Q: What does PET-MAD-S 1.6 (machine-learned potential) give for In2FBr [P4/mmm]?
A: The volume is 30 Å3/atom.

Q: What does GFN1-xTB (tight binding) give for Ga5AlP6 [Cm] (-2% uniaxial strain along [010])?
A: The volume is 22 Å3/atom.

Q: What does DFT (PBE) give for InGa3P3Sb [Pmm2] (uniaxial strain ∥ [100]: -2.4%)?
A: The length of lattice vector a is 3.964 angstrom, the unit-cell parameter b is 8.262 angstrom, the c lattice constant is 5.822 angstrom, the density is 4.691 g/cc, the average nearest-neighbor distance is 2.454 angstrom and the shortest P–X distance (X in the first shell) is 2.392 angstrom.

Task: estimate the DFT (PBEsol) result for TiMnCo [Imma].
Answer: density 7.469 g/cc, average nearest-neighbor distance 2.424 angstrom, length of lattice vector a 4.503 angstrom, unit-cell parameter b 4.746 angstrom, c lattice constant 6.730 angstrom and mean bond length between the Ti site and its 16 nearest neighbours 2.769 angstrom

Q: What does r2SCAN meta-GGA give for Sb2O [Cmce] (at 6 GPa)?
A: The N(E) within ~0.4 eV of E_F is 0.140 states/eV per atom.

Task: estimate the r2SCAN meta-GGA result for Ti2MoAlC2 [P6_3mc] ((11-20) in-plane biaxial strain of -2%).
Answer: volume 12 Å3/atom

Q: What does HSE06@PBE give for CdHgS2 [R3m] ((0001) in-plane biaxial strain of +1.2%)?
A: The theoretical energy band gap is 1.0 eV.

Task: estimate the rigid-ion Morse (force field) result for Sr2ZrSnO6 [Amm2] (remark: doubtful).
Answer: bulk modulus B 168 GPa

Q: What does GFN1-xTB (tight binding) give for NbW3S7Se [P3m1]?
A: The N(E) within ~0.4 eV of E_F is 0.251 states/eV per atom.

Q: What does MACE-MPA-0 (machine-learned potential) give for stannite Cu2ZnSnS4 (uniaxial strain ∥ [001]: -1%)?
A: The volume is 20 Å3/atom.
Measurements on unstrained Cu2ZnSnS4 (I-4) find a volume of 20.02 Å³/atom (293 K, diffraction).

Task: estimate the r2SCAN meta-GGA result for BaSrV2O6 [P-6m2] (without spin polarization) (remark: doubtful: it includes the strain energy of another functional's geometry).
Answer: energy relative to the solution obtained from ferromagnetic initial spins -5.93 meV per V atom

Q: What does GW (G0W0@PBE) give for Na4Mg2SeS3 [Fmm2]?
A: The theoretical energy band gap is 4.3 eV.

Task: estimate the DFT (PBEsol) result for Li4Au2InSn [R3m].
Answer: volume 17 Å3/atom

Task: estimate the DFT (PBEsol) result for a two-dimensional structure of Ga2SeS (remark: doubtful).
Answer: E_vac − E_VBM 6.1 eV

Q: What does DFT (PBEsol) give for Mo6GaAs [Pm-3] ((001) in-plane biaxial strain of +2%)?
A: The theoretical energy band gap is 0.0 eV.

Task: estimate the DFT-LDA result for Cd2SeTe [P3m1].
Answer: E_f -0.4 eV/atom